Calculated properties

Compound	Symmetry	Case	Functional	Result	experiment
2H-SiC	-	+3% (0001) biaxial strain	GFN1-xTB (tight binding)	volume per atom 11.9 Å3/atom	unstrained SiC (P63mc): volume 10.34 Å³/atom (diffraction)
ordered InP0.75Sb0.25	P-43m	-	DFT (LDA)	lowest ω_opt(Γ) (< 0 if imaginary) 53.63 cm⁻¹	-
KNa2Sb	Fm-3m	-	DFT (PBEsol)	lowest ω_opt(Γ) (< 0 if imaginary) 91.46 cm⁻¹; mean κ_lat (T = 300 K) 1.156 W/m·K; average lattice thermal conductivity of the isotopically pure crystal at 300 K 1.157 W/m·K	-
LaZn5	P6/mmm	-	DFT (PBEsol)	B0 84 GPa	-